Calculated properties

ordered Cs0.5Na0.5ZnP (space group P-3m1, no. 164) was studied in r2SCAN, where its calculated smallest direct gap equals 1.271 eV.

Within r²SCAN+D3(BJ)-ATM, Ga4ZnP4S (space group R3m, no. 160) (+1.5% biaxial strain in the (11-20) plane) is found to have a calculated smallest direct gap of 1.837 eV.

Within HSE06, ordered Rb0.5Cs0.5TlBr0.5Cl1.5 (space group Pm, no. 6) is found to have a calculated smallest direct gap of 4.303 eV.

Within HSE06, Ag2BaSiSe2Te2 (space group C2, no. 5) is found to have a calculated smallest direct gap of 1.242 eV.

Within PBEsol, NaBe4As3 (space group R-3m) is found to have a calculated smallest direct gap of 1.376 eV.

Within TPSSh, RbKCa2As2 (space group P4mm) is found to have a calculated smallest direct gap of 2.178 eV.

Within PBEsol, ordered In0.6Ga0.4As (space group I-4m2, no. 119) (on the lattice of In3Ga2P5) is found to have a calculated smallest direct gap of 0.375 eV.

Within r²SCAN0, LaTeF (space group P-6m2, no. 187) is found to have a calculated smallest direct gap of 2.315 eV.

Mg2GeO4 (space group I-42m) was studied in B1WC, where its calculated smallest direct gap equals 5.413 eV. Measurements on Mg2GeO4 (spinel, Fd-3m) find an optical gap of 5.1 eV (film, spectroscopic ellipsometry).

Within LDA, Sn2CN4 (space group Aea2) is found to have a calculated smallest direct gap of 1.787 eV.

Within HSE06, ZnBa2O3 (space group Immm, no. 71) is found to have a calculated smallest direct gap of 3.637 eV.

Within HSE06+D3, ordered Sc2Se1.5Te1.5 (space group Cm, no. 8) is found to have a calculated smallest direct gap of 1.073 eV.

copper indium sulfide (space group P3m1, no. 156) was studied in HSE06, where its calculated smallest direct gap equals 1.765 eV. Experimentally, CuInS2 (I-42d) has a band gap of 1.5 eV (optical absorption and thermoreflectance).

Tl3TeCl (space group C2/m, no. 12) was studied in PBEsol0, where its calculated smallest direct gap equals 1.613 eV.

LaAgOSe (space group P4/nmm) (-1% uniaxial strain along [001]) was studied in PBEsol, where its calculated smallest direct gap equals 1.199 eV.

ordered CdS0.8Se0.2 (space group Cm, no. 8) was studied in M08-HX, where its calculated smallest direct gap equals 4.005 eV.

AlBN2 (space group Cm, no. 8) (at 3 GPa) was studied in HSE06, where its calculated smallest direct gap equals 4.859 eV.

Be2Zn2STe3 (space group P-4m2) was studied in PBEsol+D3, where its calculated smallest direct gap equals 1.205 eV.

Ti2Pt2GeSi (space group R3m) (-2% biaxial strain in the (0001) plane) was studied in HSE06, where its calculated smallest direct gap equals 2.090 eV.

Within LDA, NiAs-type MgSe (space group P63/mmc) is found to have a calculated smallest direct gap of 2.472 eV. In experiments on MgSe (zinc blende, F-43m), the band gap is 4.05 eV (300 K).

strontium aluminosilicate (space group P-3, no. 147) (on the lattice of BaAl2Si2O8) was studied in HSE06, where its calculated smallest direct gap equals 6.540 eV.

Within HISS, BaSrZnB2O6 (space group Cm) is found to have a calculated smallest direct gap of 6.667 eV.

Within sX-LDA, Nb2S5 (space group Fdd2) is found to have a calculated smallest direct gap of 1.159 eV.

Within vdW-DF-C09, SnZnLi2S4 (space group I-42m, no. 121) is found to have a calculated smallest direct gap of 1.657 eV. Experimentally, SnZnLi2S4 (Pc) has a band gap of 2.87 eV (powder, diffuse reflectance).

Within B3LYP, B4PAsSb2 (space group Amm2, no. 38) (-0.75% biaxial strain in the (010) plane) is found to have a calculated smallest direct gap of 1.958 eV.

Within HSE06, Zn3CdMg2Te6 (space group P3m1, no. 156) is found to have a calculated smallest direct gap of 2.094 eV.

Mg2SeTe (space group R-3m) (+1% uniaxial strain along [1-100]) was studied in DD-RSH-CAM, where its calculated smallest direct gap equals 2.067 eV.

ordered Rb0.8Na0.2H (space group R-3m, no. 166) was studied in HSE06, where its calculated smallest direct gap equals 3.947 eV.

Within evGW0@r²SCAN, Cd2Si2P3Sb (space group C2) (on the lattice of Cd2Si2P3As) is found to have a calculated smallest direct gap of 1.297 eV.

HgK2SiSe4 (space group I-42m, no. 121) was studied in HSE06, where its calculated smallest direct gap equals 2.916 eV.

SrMg5P4 (space group P-3m1) was studied in PBEsol, where its calculated smallest direct gap equals 1.823 eV.

SrLi2Ag2P2 (space group R-3m, no. 166) was studied in HSE06, where its calculated smallest direct gap equals 1.201 eV.